HSE06 run on defect chalcopyrite Ga₂CdSe₄ finished: computed band gap = 2.4 eV [measured: band gap = 2.43 eV]